Computed values

Compound, Symmetry, Case, Method, Remark, Result, observed
Ge3Si5, Cm, +0.75% uniaxial strain along [100], DFT-PBEsol, -, longest distance from Si to its first shell of neighbours 2.412 Å; mean transverse strain -0.135 %, -
HfTiSe4, C2/m, -1.5% biaxial strain in the (001) plane, PBE+D3(BJ), -, lattice constant a 13.26 Å; lattice constant b 3.550 Å; lattice constant c 6.269 Å; density 6.836 g/cm³; mean distance to the nearest neighbour 2.578 Å; shortest distance from Hf to its first shell of neighbours 2.634 Å, -
CdBeH2F2, Cmmm, -, PBE+D3(BJ), -, density 3.728 g/cm³; mean distance to the nearest neighbour 1.588 Å; lattice constant a 5.939 Å; lattice constant b 6.821 Å; lattice constant c 3.550 Å; mean distance from the Be site to its 6 nearest neighbours 1.925 Å, -
Ga3Al5N8, P3m1, P3m1 order with 12% unlike pairs, WC, -, computed band gap 2.75 eV, -
YSc2Al2N5, R3m, at 6 GPa, DFT-PBE, -, change in volume -2.791 %, -
SiGe, R-3m, +2% uniaxial strain along [11-20], DFT-PBE, -, "energy relative to the unstrained cell 3.665 meV/atom; uniaxial stress, positive in tension 2.626 GPa", -
IrAl3, P-6m2, -, PET-OMAD-S (machine-learned potential), -, shear modulus (Hill average) 35.77 GPa; Young's modulus (Hill average) 97.13 GPa; energy relative to the Pmm2 structure 184.1 meV/atom; Poisson's ratio (Hill average) 0.358; longitudinal speed of sound in a polycrystal 4.661 km/s; transverse speed of sound in a polycrystal 2.194 km/s, -
Zr2GeSiO8, I-4, -, DFT-PBEsol, -, mean electron mass 1.60 electron masses, -
BaTiO3, P63/mmc, on the lattice of BaMnO3, DFT-PBE, -, mean distance to the nearest neighbour 2.143 Å; mean distance from the Ti site to its 6 nearest neighbours 1.958 Å, -
normal spinel zinc orthostannate, -, -, DFT-PBE, -, bulk modulus 150 GPa, "bulk modulus 150 GPa (inverse cubic spinel, 300 K, high-pressure synchrotron powder XRD)"
V3S2, R32, -, PET-OMat-S (machine-learned potential), -, lowest optical phonon at the zone centre (negative if imaginary) 167.1 cm⁻¹, -
ScTaN2F2, P-4m2, -, rev-vdW-DF2, -, mean electron mass 1.04 electron masses, -
FeTeSe, Pmn21, -, GW (G0W0 from PBE), -, computed band gap 0.62 eV, -
LaScNb2O8, I-4, -3% uniaxial strain along [001], DFT-PBEsol, -, computed band gap 3.45 eV, -
palladium disulfide (PdS2), P-3m1, at 3 GPa, DFT-r2SCAN, doubtful, mean Fermi velocity 4.788 10⁵ m/s, -
CuSiO3, Ibam, -, DFT-PBE, -, energy of formation -1.80 eV per atom, -
TaMoN2, P3m1, -0.5% uniaxial strain along [0001], DFT-r2SCAN, -, density of states within about 0.2 eV of the Fermi level 0.312 states/eV per atom, -
titanium orthosilicate (TiSiO4), C2, -1% biaxial strain in the (001) plane, MS2, -, computed band gap 4.38 eV, -
TiRhCoAl, Pmmm, -, PET-OMat-S (machine-learned potential), -, volume 13.5 Å³ per atom, -
cubic perovskite cesium lead chloride, -, at 2 GPa, r²SCAN+rVV10, -, computed smallest direct gap 2.213 eV, -
gamma-P3N5, Imm2, -2.4% biaxial strain in the (001) plane, DFT-PBEsol, -, "hole mass (harmonic mean over directions) 0.989 m_e; energy relative to the unstrained cell 20.28 meV/atom; mean in-plane stress, positive in tension -14.85 GPa", -
AuInSn2, P-3m1, -, DFT-PBE, -, lattice constant a 4.512 Å; lattice constant c 6.260 Å; density 8.265 g/cm³; mean distance to the nearest neighbour 2.928 Å, -
Zr3CN, R3c, +2.4% biaxial strain in the (0001) plane, DFT-PBE, -, volume 15.5 Å³ per atom, -
germanium selenide (GeSe), -, "freestanding sheet, +1.5% biaxial strain in its plane", DFT (LDA), -, mean distance to the nearest neighbour 2.541 Å; height between the outermost atoms 2.777 Å; shortest distance from Se to its first shell of neighbours 2.541 Å; longest distance from Se to its first shell of neighbours 2.599 Å, -
TaNbTe8, P422, -, DFT-PBEsol, -, energy of formation -0.31 eV per atom, -
Sn2Si5Ge, P3m1, +0.5% uniaxial strain along [11-20], DFT-r2SCAN, -, volume 23.9 Å³ per atom, -
In3GaPAs3, Pm, -1.2% biaxial strain in the (100) plane, PET-MAD-S 1.6+D3(BJ) (machine-learned potential), -, "energy relative to the unstrained cell 1.898 meV/atom; mean in-plane stress, positive in tension -0.994 GPa", -
SiO2, P6222, at 2.5 GPa, PBE+D3(BJ), -, volume 13.6 Å³ per atom, SiO2 (P6222) at ambient pressure: volume 13.23 Å³/atom (diffraction)
NiSnNb2O8, C2/m, "+1% biaxial strain in the (001) plane, other dimensions held", DFT-PBE, -, computed band gap 1.40 eV, -
Sc2YAlO6, R3, -, MACE-MPA-0+D3(BJ) (machine-learned potential), -, energy of formation -3.59 eV per atom, -
BaCdOS, Cmcm, -, r²SCAN+D3(BJ)-ATM, -, mean electronic relative permittivity 4.971; long-wavelength refractive index (mean over directions) 2.230, -
W2C, Pbcn, "+1.6% uniaxial strain along [001], other dimensions held", DFT-PBEsol, without LO-TO splitting, top optical phonon 726 cm⁻¹, -